| Formula | Symmetry | Functional | Result | measured |
|---|---|---|---|---|
| Fe4CoSiB2 | I4/mcm | r2SCAN + spin-orbit coupling | magnetic anisotropy constant 0.19 MJ/m³; magnetic anisotropy energy 0.018 meV per magnetic atom; magnetic anisotropy field 0.31 T; magnetic hardness parameter 0.32; bound on the energy product 298 kJ/m³; spin magnetisation 1.53 T | Fe4CoSiB2 (alloy, tetragonal Cr5B3 type, I4/mcm): saturation moment per atom 0.905 μB (5 K, SQUID magnetometry) |
| MnRu3 | P63/mmc | r²SCAN | site moments (Mn) 3.27 μB; site moments (Ru) -0.70 μB | - |
| BaMnH9 | P63/mmc | r2SCAN + spin-orbit coupling | valence spin splitting 0.00 meV; valence spin splitting coefficient α 0.00 eV Å; conduction spin splitting 0.00 meV; conduction spin splitting coefficient α 0.00 eV Å | - |
| Br3F3N3P3 | Cmc2_1, orthorhombic | r2SCAN+rVV10 shifted to the HSE06 gap | onset of direct absorption at 1 per μm 6.29 eV; computed onset above band gap 0.35 eV; onset of direct absorption at 10 per μm 6.74 eV; direct absorption at 589 nm 0.00 per μm; efficiency of an ideal solar cell 0.5 μm thick by direct absorption 0.0 % | - |
| Mg2PtSnSr | I4mm, tetragonal | r²SCAN | mean Bader charge (Sr) 1.40 e; mean Bader charge (Mg) 1.47 e; mean Bader charge (Pt) -2.57 e; mean Bader charge (Sn) -1.77 e | - |
| AcCsF6Rb2 | C2/m, monoclinic | HSE06 | computed band gap 7.2 eV | - |
| Cr5O16P4 | P-1, triclinic | r2SCAN+U shifted to the HSE06 gap | refractive index at 589 nm (at 40° from b) 1.77; refractive index at 589 nm (at 40° from a) 1.79; refractive index at 589 nm (at 43° from c) 1.85 | - |
| Bi2FeSc3Zr3 | P-62m, hexagonal | r²SCAN | sizes of spin moments (with spin-orbit coupling, Sc) 0.17 μB; sizes of spin moments (with spin-orbit coupling, Fe) 2.47 μB; net spin moment (with spin-orbit coupling) 1.19 μB per formula unit | - |